First-principles data

DFT (LDA) run on TaWS₄, 2D sheet, -3% in-plane biaxial strain finished: calculated band gap = 0.00 eV
LAK run on Mg₃Cd₄SeTe₆ (space group Cm), +2% (001) biaxial strain finished: calculated band gap = 1.95 eV
DFT-PBEsol run on LaNiLi (space group P6̄2m), -3.6% strain along the [0001] axis, no transverse cell relaxation finished: calculated band gap = 0.00 eV
GW (G0W0 from LDA) run on B1 potassium fluoride, uniaxial strain ε = +0.5% along [111] finished: calculated band gap = 10.17 eV; vs experiment: unstrained KF (Fm-3m): band gap 10.9 eV